First-principles data

LiTiAg2 in Fm-3m
functional: PBEsol
cell volume per atom: 15.8 Å³ per atom

OsAl2 in I4/mmm
functional: PBEsol
cell volume per atom: 13.8 Å³ per atom

HfSiO4 in Cmmm, at 1.5 GPa
functional: PBEsol
cell volume per atom: 10.0 Å³ per atom
experiment: HfSiO4 (I41/amd) at ambient pressure: volume 10.73 Å³/atom (diffraction)

B1 HfN, at 4.5 GPa
functional: PET-OMat-S (machine-learned potential)
cell volume per atom: 11.4 Å³ per atom
experiment: HfN (Fm-3m) at ambient pressure: volume 11.53 Å³/atom (diffraction)

fluorite-type CoSi2 in Fm-3m, at 3 GPa
functional: PBE
cell volume per atom: 12.6 Å³ per atom
experiment: CoSi2 (Fm-3m) at ambient pressure: volume 12.87 Å³/atom (diffraction)

CaCu5-type ThCo5
functional: PBEsol
cell volume per atom: 13.5 Å³ per atom
experiment: volume 14.43 Å³/atom (diffraction)

ordered Hf0.5Ti0.5NbN2 in Pmm2, -0.75% biaxial strain in the (001) plane
functional: PBEsol
cell volume per atom: 10.4 Å³ per atom

ordered Hf0.5Ti0.5O2 in P21/m
functional: PBE
cell volume per atom: 11.9 Å³ per atom

Pb2MnHgO4 in P4/mmm
functional: PBE
cell volume per atom: 18.2 Å³ per atom

ordered Sc0.5In0.5N in C2/m, +3% biaxial strain in the (001) plane
functional: r²SCAN
cell volume per atom: 12.5 Å³ per atom

Cs2GeCl6 in Fm-3m, -2.25% biaxial strain in the (001) plane
functional: PBE
cell volume per atom: 31.3 Å³ per atom
experiment: unstrained Cs2GeCl6 (Fm-3m): volume 29.56 Å³/atom (diffraction)

K2PtH4 in I4/mmm, -2.4% uniaxial strain along [100]
functional: PBEsol
cell volume per atom: 17.6 Å³ per atom

rhombohedral Bi in R-3m
functional: AM05
cell volume per atom: 34.8 Å³ per atom
experiment: volume 35.38 Å³/atom (diffraction)

4H-SiC in P63mc, -2% uniaxial strain along [11-20]
functional: Tersoff (force field)
cell volume per atom: 10.2 Å³ per atom
experiment: unstrained SiC (R3m): volume 10.35 Å³/atom (diffraction)

CaPdCdGa2 in P4/nmm
functional: MACE-MPA-0 (machine-learned potential)
cell volume per atom: 21.4 Å³ per atom

Zn7Se2Te5 in R3m, -2.4% biaxial strain in the (0001) plane
functional: PBE
cell volume per atom: 26.9 Å³ per atom

PbZr3O4F6 in Fm-3m
functional: PET-OMAD-S (machine-learned potential)
cell volume per atom: 11.5 Å³ per atom

ordered Ge0.25Si0.75O2 in P321
functional: rigid-ion Morse (force field)
cell volume per atom: 17.6 Å³ per atom

YSc2In2N5 in Immm, -2% biaxial strain in the (100) plane
functional: MACE-MPA-0 (machine-learned potential)
cell volume per atom: 12.5 Å³ per atom

Ti6CN5 in P2/m, -3% uniaxial strain along [010]
functional: PBEsol
cell volume per atom: 9.3 Å³ per atom

ScPO4 in I-4
functional: r²SCAN
cell volume per atom: 21.7 Å³ per atom
experiment: ScPO4 (I41/amd): volume 10.43 Å³/atom (diffraction)

ordered Mg0.5Zn0.5O in P3m1, +1% biaxial strain in the (11-20) plane
functional: MACE-MPA-0 (machine-learned potential)
cell volume per atom: 12.4 Å³ per atom

ordered Mg0.4Zn0.6O in Cm, -2.4% biaxial strain in the (001) plane
functional: r²SCAN
cell volume per atom: 11.6 Å³ per atom

ordered Hf0.5Ti0.5NiSi2 in Pm
functional: MACE-MPA-0 (machine-learned potential)
cell volume per atom: 14.2 Å³ per atom